DFT results

PBEsol run on ordered Ga₀.₂Al₀.₈N (space group Imm2, #44), C_N (next to 2 Al and 2 Ga), 20% C doping finished: lattice parameter a = 3.078 Å, b = 15.80 Å, c = 4.507 Å, average of the 4 shortest interatomic distances from the doping site = 1.997 Å, volume change per atom = 2.837 %
PBEsol run on Ru-Rh compound RuRh (space group P-6m2, #187), (11-20) surface plane, 8.1 Å thick finished: surface energy γ = 3.4 J m⁻²
MACE-MPA-0 (machine-learned potential) run on yttrium cobalt silver antimonide (Y₂CoAgSb₂) (space group R3m, #160) finished: C44 = 38.70 GPa, polycrystalline Poisson's ratio ν (Hill average) = 0.300
LDA run on Li2TaNbO6 (space group R3), W substituting for Nb, 1 in 4 (remark: doubtful) finished: net spin magnetisation per cell = 0.330 μB, largest local spin magnetic moment μ_spin = 0.149 μB
PBE run on tin arsenide (Sn₄As₃) (space group R-3m, #166) finished: lattice parameter a = 4.149 Å, c = 36.80 Å, crystallographic density D_x = 6.351 g/cc, nearest-neighbor distance averaged over all atoms = 2.833 Å, closest atom–atom distance = 2.787 Å [experiment: a = 4.09, c = 36.06 Å (laitakarite type)]
PBE run on Fe-Co compound FeCo₂ (space group P-3m1, #164), (0001) surface plane, 18.5 Å thick finished: work function = 5.0 eV
HSE06@PBE run on In3GaTeSe3 (space group Cm) finished: calculated band-gap energy = 0.8 eV
r2SCAN run on Ge₄TeS₃Se₄, ultrathin sheet (remark: doubtful) finished: mixing energy relative to isostructural GeSSe and GeTeSe sheets = 19.72 meV per atom
PBE run on A15 Ta₃Sn finished: maximum zone-centre vibrational frequency of the computational cell = 188.1 cm⁻¹
PBEsol run on titanium platinum silicide (TiPtSi₂) (space group Pmn2₁, #31), (100) surface plane, 6.0 Å thick finished: work function = 4.6 eV
HSE06 run on (110)-oriented ordered Sc₀.₅Al₀.₅N surface (space group P4/mmm, #123), 12.8 Å thick finished: calculated band-gap energy = 2.3 eV
r2SCAN run on ordered Ga₀.₇₅Al₀.₂₅N (space group P3m1, #156), V_N⁰ (site 2 of 4), 32-atom simulation cell, +3% equibiaxial strain parallel to (0001) (remark: doubtful) finished: net spin magnetisation per cell = 0.168 μB, largest local spin magnetic moment μ_spin = 0.008 μB
PBE+D3(BJ) run on ordered AlSe₀.₇₅S₀.₂₅ (space group P3m1, #156), Zn_Al (site 2 of 4), 1/16 substitution (remark: doubtful: the moment doesn't fit the electron count, so bands are partly filled on this k-mesh) finished: calculated largest gap near E_F = 0.896 eV, calculated gap between the highest occupied and lowest unoccupied levels = 0.000 eV
r2SCAN run on Ga₄PN₃ (space group P-43m, #215) (remark: doubtful: it includes the strain energy of another functional's geometry) finished: energy of mixing ΔE_mix (reference states: GaP and GaN, both in space group F-43m) = 218.0 meV per atom
PBEsol run on chromium iron oxide (CrFeO₃) (space group R32, #155), V_Fe⁰, relative to the pure elements, supercell of 40 atoms finished: defect formation energy = 2.1 eV
PBEsol run on (110)-oriented ordered Zr₀.₅Ti₀.₅O₂ surface (space group C2/m, #12), 11.0 Å thick finished: surface energy γ = 0.8 J m⁻²
B3LYP run on wurtzite MgTe, V_Mg⁰, 36-atom simulation cell, -0.75% equibiaxial strain parallel to (0001) finished: largest local spin magnetic moment μ_spin = 0.275 μB
PET-OMAD-S+D3(BJ) (machine-learned potential) run on SiGeS2Se2 (space group P1) finished: K_0 = 26 GPa
PBE run on cobalt nickel silicide (Co₂NiSi₆) (space group Immm, #71) finished: DOS within ~0.2 eV of E_F = 0.243 states/eV per atom
PBEsol+D3 run on Zn₄SO₃ (space group P-43m, #215) finished: mean atomic volume = 13 A^3/atom
PET-OMat-S (machine-learned potential) run on thortveitite-type Mn₂P₂O₇ (space group C2/m, #12) finished: mean atomic volume = 12 A^3/atom [experiment: volume = 11.45 Å³/atom (diffraction)]
PBEsol run on tantalum vanadium oxide (TaVO₅) (space group P2₁/m, #11) finished: mean atomic volume = 13 A^3/atom [experiment: TaVO5 (Pnma): volume = 16.19 Å³/atom (diffraction)]
PBE+D3(BJ) run on calcium aluminum lead silicide (CaAl₂PbSi) (space group P3m1, #156) finished: calculated band-gap energy = 0.0 eV
PBE run on nickel palladium antimonide (Ni₂PdSb₄) (space group C2/m, #12), (001) surface plane, 15.9 Å thick finished: work function = 4.5 eV